HSEsol run on zircon-type YbVO4 finished: computed minimum direct energy gap = 4.57 eV; vs lab value: band gap 3.79 eV (optical absorption)
HSE06, corrected for spin-orbit coupling run on orthorhombic Sb2Se3 in Pnma finished: computed minimum direct energy gap = 1.45 eV; vs lab value: smallest direct gap 1.17 eV (orthorhombic, 298 K)
PBEsol run on CrAs in Pnma (remark: in its own antiferromagnetic order) finished: net magnetization = 0.00 μ_B/atom; vs lab value: CrAs (zincblende, F-43m): saturation moment per atom 1.5 μB (film, 300 K, epitaxial on GaAs(001), field in plane, SQUID magnetometry)
RPBE run on Cs2CuNbSe4 in Fddd finished: computed minimum direct energy gap = 1.94 eV
HSE06 run on brown phase BaNd2CuO5, r2SCAN+D3 geometry (remark: on the structure from r²SCAN+D3) finished: electronic part of the relative permittivity (εel) = 4.45
r²SCAN+D4 run on Ca2Fe2O5 in Pnma finished: c33 = 227 GPa, c44 = 67.6 GPa, c66 = 64.5 GPa
r²SCAN+rVV10 run on ZrIrSn in P-62c finished: ΔEf = -0.85 eV/atom
RPBE run on rocksalt YSb in Fm-3m finished: K0 = 56 GPa; vs lab value: bulk modulus 58 GPa